DFT results

BaTiO$_2$S (Pmm2), (010)-plane biaxial strain: -0.8% by PBEsol -> longest distance from Ba to its first shell of neighbours 3.141 Å, strain normal to the (010) plane 0.269 %
L11 CoPt by PBEsol -> net moment 1.05 μB/atom; vs measured: CoPt (L1_0, P4/mmm): saturation moment per atom = 0.95 μB (sample only partially ordered, neutron diffraction)
T2-phase NaNbO$_3$, +2% biaxial strain parallel to (110), zero out-of-plane strain by CHGNet 0.3.0 (machine-learned potential) -> energy relative to the unstrained cell 11.46 meV/atom, mean in-plane stress, positive in tension 7.202 GPa
Al$_2$PN (R3m) by PET-OMat-S (machine-learned potential) -> bulk modulus 110 GPa
CoMnTe2 (P-3m1) by PET-OMat-S (machine-learned potential) -> energy of formation -0.10 eV/atom
Mg$_3$Zn$_2$O$_5$ (C2/m), (001)-plane biaxial strain: +0.8% by PET-OMAD-S (machine-learned potential) -> volume 9.6 Å³/atom
MgAg$_2$SiSe$_4$ (I$\bar{4}$) by LDA -> mean electron mass 0.11 m_e
CdNi$_2$O$_4$ (Fd$\bar{3}$m) by BLYP (remark: doubtful: it includes the strain energy of another functional's geometry) -> energy of formation -1.04 eV/atom
low quartz (SiO$_2$) by non-SCC DFTB (tight binding) -> volume 12.3 Å³/atom; vs measured: volume = 12.58 Å³/atom (diffraction)
rock-salt CsCl (Fm-3m), +1% uniaxial strain along [111], other dimensions held by HSE06@PBE -> computed smallest direct gap 6.317 eV; vs measured: unstrained CsCl (Pm-3m): band gap = 8.2 eV
full-Heusler Co$_2$ZrGa by PBEsol (remark: doubtful) -> density 8.668 g/cm³
Nb$_2$V$_2$CN$_3$ (Imm2), -3% uniaxial strain parallel to [001] by r2SCAN -> longest distance from Nb to its first shell of neighbours 2.192 Å, mean transverse strain 0.749 %
CdBe2Ge2 (P4/nmm) by PET-OMAD-S (machine-learned potential) -> lowest optical phonon at the zone centre (negative if imaginary) -54.63 cm⁻¹
In$_2$Ga$_2$Al$_3$Sb$_7$ (I$\bar{4}$m2) by PET-OMAD-S (machine-learned potential) (remark: without LO-TO splitting) -> top optical phonon 318 cm-1
TaCoAl$_2$ (Fmmm) by PBEsol -> lattice constant a 5.344 Å, lattice constant b 5.368 Å, lattice constant c 8.005 Å, density 8.499 g/cm³, mean distance to the nearest neighbour 2.672 Å, shortest distance from Al to its first shell of neighbours 2.672 Å
Li3Zn (Fm-3m) by PET-MAD-S 1.6 (machine-learned potential) -> shear modulus (Hill average) 7.28 GPa, Young's modulus (Hill average) 19.76 GPa, elastic constant C11 25.07 GPa, elastic constant C12 21.99 GPa, elastic constant C44 17.57 GPa, Poisson's ratio (Hill average) 0.357
cubic SrHfO3 (Pm-3m) by GW (G0W0 from PBE) -> computed band gap 5.60 eV; vs measured: band gap = 6.1 eV (cubic perovskite)
hexagonal BN, +1.6% [11$\bar{2}$0] uniaxial strain, lateral dimensions fixed by LDA -> mean electron mass 0.44 m_e
Hf$_4$ZrN$_5$ (Immm) by PBE -> volume 11.8 Å³/atom
Sn$_3$Si$_5$ (C2/c), -1.2% uniaxial strain parallel to [100] by LDA -> computed band gap 0.46 eV
Cd$_2$HfSnO$_6$ (I4/m) by PBE -> energy of formation -1.88 eV/atom
Cu$_3$In$_2$AlO$_6$ (C2/m) by PBE (remark: doubtful) -> hole mass (harmonic mean over directions) 4.178 m_e
PbGeO3 (Pm-3m) by PBE -> volume 12.1 Å³/atom; vs measured: PbGeO3 (R-3): volume = 17.08 Å³/atom (293 K, diffraction)
Pb$_3$ZnS$_4$ (R$\bar{3}$m), at 0.5 GPa by PBEsol -> change in volume -0.743 %
AlRe3 (Fm-3m) by PBEsol -> bulk modulus 321 GPa
cubic SrSnO3 (Pm-3m) by revTPSS -> volume 13.7 Å³/atom; vs measured: SrSnO3 (Pnma): volume = 13.13 Å³/atom (diffraction)
InAlPAs (Pmm2) by PBE0@PBE -> computed smallest direct gap 2.442 eV
Cs$_2$Ge$_2$Cl$_3$Br$_3$ (P4mm) by PBE -> hole mass (harmonic mean over directions) 0.066 m_e
otavite (CdCO$_3$) (R$\bar{3}$c) by RPBE -> lowest optical phonon at the zone centre (negative if imaginary) 74.26 cm⁻¹
MgLu2Ga (Fm-3m), on the lattice of MgLu2Al by vdW-DF-cx -> density of states within about 0.2 eV of the Fermi level 0.615 states/eV per atom, mean Fermi velocity 3.980 10⁵ m/s
Ga$_5$AlP$_3$Sb$_3$ (R3) by PET-OMat-S (machine-learned potential) -> energy of formation -0.20 eV/atom
SnPtS4, sheet, +3% uniaxial strain along a shortest lattice vector, other dimensions held by HSE06 -> computed smallest direct gap 2.598 eV